DFT results

We ran HSE06 on AuGaS2 (space group I-42d) and found that its calculated band gap is 1.05 eV. When Sc2FeAlC (space group P4/mmm) (under an applied pressure of 6 GPa) is calculated with LDA, the volume is 13.7 Å³ per atom. We ran GGA-PBEsol on Nb5W4Cr (space group P4/mmm) and found that its formation energy is -0.01 eV per atom. When Mg2In2O3Te2 (space group P-3m1) is calculated with rev-vdW-DF2 (remark: doubtful), the density of states within about 0.2 eV of the Fermi level is 0.356 states/eV per atom. We ran r²SCAN on Ba5Bi2OSe (space group P4/mmm) and found that its elastic constant C13 is 19.27 GPa, its elastic constant C33 is 65.31 GPa, its elastic constant C44 is 17.75 GPa, its Poisson's ratio (Hill average) is 0.251, its longitudinal speed of sound in a polycrystal is 3.290 km/s and its transverse speed of sound in a polycrystal is 1.898 km/s. We ran r²SCAN on Zr7W6O30 (space group P3) and found that its volume is 13.9 Å³ per atom. We ran SevenNet-l3i5 (machine-learned potential) on SrIn2As2 (space group R-3m) (remark: without LO-TO splitting) and found that its highest zone-center phonon frequency is 177 cm⁻¹. Experimentally, Ga2AlN3 (alloy, P63mc) has a band gap of 4.09 eV (film, photoluminescence peak). When Ga2AlN3 (space group P3m1) (+1% (0001) biaxial strain) is calculated with evGW0@r²SCAN, the calculated band gap is 4.13 eV. Experimentally, unstrained TiO2 (anatase, I41/amd) has an electron mass of 1 m_e (smallest effective mass, slightly oxygen-deficient). We ran GFN1-xTB (tight binding) on brookite (titanium dioxide) (+2.25% [010]/[001] shear strain) (remark: doubtful) and found that its mean electron effective mass is 2.81 electron masses. We ran optB86b-vdW on LiNbIrAl (space group F-43m) and found that its lowest optical phonon at the zone centre (negative if imaginary) is 194.8 cm⁻¹. We ran GGA-PBEsol on Ir5GaAl4 (space group P4/mmm) (on the lattice of Co5GaAl4) and found that its bulk modulus is 516 GPa. When LaLiCdAs2 (space group P3m1) (+0.75% biaxial strain in the (0001) plane) is calculated with HSE06, the calculated band gap is 1.34 eV. We ran r²SCAN on Au2SnSb (space group Fd-3m) (remark: doubtful: the k-mesh, or the interpolation on it, may be too coarse) and found that its density of states within about 0.4 eV of the Fermi level is 0.401 states/eV per atom. In the lab, unstrained NbCo2 (MgCu2 type, Fd-3m) shows a band gap of 0 eV (a metal, no gap). When NbCo2 (space group P63/mmc) (-1.6% (0001) biaxial strain) is calculated with r²SCAN, the calculated band gap is 0.00 eV. When MgCdPd4Ga2 (space group P4/mmm) is calculated with vdW-DF2 (remark: without LO-TO splitting), the highest zone-center phonon frequency is 241 cm⁻¹. When Pt3IrGe4 (space group C2/m) is calculated with AM05 (remark: doubtful: it includes the strain energy of another functional's geometry), the formation energy is -0.37 eV per atom. We ran HSE06 on Mg2MoInO6 (space group R3) (+2% (0001) biaxial strain) and found that its net magnetic moment is 0.10 μB per atom. We ran PBEsol+SOC on PuGe3 (space group P4/mmm) and found that its density of states within about 0.4 eV of the Fermi level is 1.054 states/eV per atom, its largest spin moment on one atom is 4.259 μB and its largest orbital moment on one atom, in size is 1.799 μB. When MgLu2S3 (space group P-3m1) is calculated with TM, the volume is 18.7 Å³ per atom. When In3Ga4SbAs6 (space group Cm) (+1% (001) biaxial strain) is calculated with PET-OMat-S (machine-learned potential), the volume is 27.5 Å³ per atom. We ran PET-OMat-S (machine-learned potential) on Cd2Zn3Te5 (space group I-4m2) and found that its formation energy is -0.46 eV per atom. We ran TASK on C14H10P4 (space group P-1) and found that its hole mass (harmonic mean over directions) is 1.921 m_e. We ran GAM on CuVF6 (space group R-3) (remark: doubtful) and found that its hole mass (harmonic mean over directions) is 1.671 m_e. We ran HSE06 on LiAg2Cl3 (space group Cmmm) and found that its calculated band gap is 2.58 eV. We ran evGW0@r²SCAN on Al3PAs2 (space group I-4m2) (on the lattice of Ga3PAs2) and found that its calculated smallest direct gap is 2.668 eV. When HfPd3 (space group Pm-3m) is calculated with HSE06, the calculated band gap is 0.00 eV. We ran GGA-PBEsol on Rb2BaZn2S4 (space group C2/m) (remark: doubtful) and found that its hole mass (harmonic mean over directions) is 1.056 m_e. When Al4B2N2As3P (space group P1) (under an applied pressure of 10 GPa) is calculated with HSE06, the volume is 13.8 Å³ per atom. We ran r²SCAN on ScNiO3 (space group Pnma) (spins antiparallel between neighbouring (110) planes) and found that its net magnetic moment is 0.00 μB per atom. When MgMnCoPt (space group P-42m) is calculated with MACE-MPA-0 (machine-learned potential), the bulk modulus is 144 GPa. We ran WC on Mg3Zn3S2Se4 (space group P3m1) (under an applied pressure of 4 GPa) and found that its mean electron effective mass is 0.17 electron masses. When V5S4Se6 (space group P3m1) is calculated with r²SCAN+D3(BJ), the lattice constant a is 3.265 Å, the lattice constant c is 30.16 Å, the density is 5.110 g/cm³, the mean distance to the nearest neighbour is 2.397 Å, the shortest distance from Se to its first shell of neighbours is 2.455 Å and the longest distance from Se to its first shell of neighbours is 2.478 Å.